First-principles data

When CdZnS2 in P63mc (-1% biaxial strain in the (10-10) plane) is calculated with DFT (PBEsol) (remark: without LO-TO splitting), the maximum zone-center phonon frequency (no LO-TO splitting) is 343 cm-1.
When CSi5 in Imm2 is calculated with DFT (PBEsol), the density is 2.594 g/cm³, the average distance from each atom to its closest neighbor is 2.061 Å, the a-axis lattice constant is 3.542 Å, the cell length b is 10.82 Å, the length of lattice vector c is 5.093 Å and the C-site bond length averaged over the 4 nearest neighbours is 1.967 Å.
When TiSiC2 in P-4m2 is calculated with DFT (PBE), the harmonic average of the effective mass of holes over crystal directions is 1.214 m_0.
When In4Al2B2Sb3As5 in C2 is calculated with SCAN (remark: doubtful: it includes the strain energy of another functional's geometry), the energy difference ΔE with respect to the Amm2 ordered configuration is -3.468 meV atom⁻¹.
We ran r2SCAN+rVV10 on RhAl in P-6m2 and found that its volume is 13.8 Å^3/atom.
When Mg2PI in R3m is calculated with HSE06@PBE, the calculated minimum vertical band gap is 1.967 eV.
When WMoSe4 in Pmmn (uniaxial [001] strain of -3%) is calculated with PBE+D3(BJ), the volume is 19.4 Å^3/atom.
We ran DFT (PBE) on Pd2BiAs in P-6m2 (remark: without LO-TO splitting) and found that its maximum zone-center phonon frequency (no LO-TO splitting) is 174 cm-1.
We ran WC on YScN2 in P4/mmm and found that its bulk modulus is 181 GPa.
We ran PET-OMat-S+D3(BJ) (machine-learned potential) on In3GaSe3S in P3m1 and found that its formation energy from the elements is -0.52 eV atom⁻¹.
When Bi2S3 in R-3m is calculated with GW (G0W0 from PBE), the calculated minimum vertical band gap is 0.861 eV. Measurements on Bi2S3 (Pnma) find a smallest direct gap of 1.7 eV (electrodeposited film).
We ran DFT (PBEsol) on PdNiGe2 in Pmc21 (uniaxial [010] strain of -2.25%) and found that its volume is 14.4 Å^3/atom.
When Ta3AlC2 MAX phase (biaxially strained by +2.4% in the (10-10) plane) is calculated with DFT (PBE), the volume is 13.8 Å^3/atom. Measurements on unstrained Ta3AlC2 (P63/mmc) find a volume of 13.18 Å³/atom (293 K, diffraction).
When Hf2ZrTiO8 in P-4m2 is calculated with PBE0, the calculated minimum vertical band gap is 4.855 eV.
When IrAg3 in Cmmm (under 4 GPa) is calculated with optB88-vdW, the density of states within about 0.2 eV of the Fermi energy is 0.592 states/eV per atom and the Fermi-surface average of v_F is 5.519 10⁵ m/s.
When Ca3ZnF8 in Cmmm (-3.6% biaxial strain in the (100) plane) is calculated with DFT (PBE) (remark: doubtful), the harmonic average of the effective mass of holes over crystal directions is 3.995 m_0.
We ran PET-MAD-S 1.6+D3(BJ) (machine-learned potential) on MoWS2Se2 in P-6m2 (biaxially strained by -0.75% in the (0001) plane) and found that its volume is 18.9 Å^3/atom.
When Cr5Te8 in P-3m1 (under 1 GPa) is calculated with DFT (PBE), the a-axis lattice constant is 7.877 Å, the length of lattice vector c is 5.934 Å, the density is 6.671 g/cm³, the average distance from each atom to its closest neighbor is 2.714 Å, the shortest Cr–neighbor distance in the first coordination shell is 2.709 Å and the longest Cr bond length in the first coordination shell is 2.967 Å.
When WMoTa2S8 in P3m1 (at 1 GPa) is calculated with PBE+D3(BJ), the change in cell volume is -1.836 %.
When TiMoS2Te2 in P3m1 is calculated with DFT (PBEsol) (remark: doubtful: it includes the strain energy of another functional's geometry), the formation energy from the elements is -0.76 eV atom⁻¹.
We ran r2SCAN+D3(BJ) on TaReSn2S8 in Pmm2 and found that its volume is 20.9 Å^3/atom.
When Ba3Pb3Nb4S16 in C2/m is calculated with DFT (PBE), the harmonic average of the effective mass of holes over crystal directions is 1.403 m_0.
We ran PET-OMAD-S (machine-learned potential) on GaAl5Sb6 in Pm (+3.38% shear strain between [010] and [100]) and found that its E(ε) − E(0) is 3.189 meV atom⁻¹ and its shear stress σ_s is 1.046 GPa.
We ran DFT (PBEsol) on AgLi2N in P4/mmm and found that its volume is 15.6 Å^3/atom.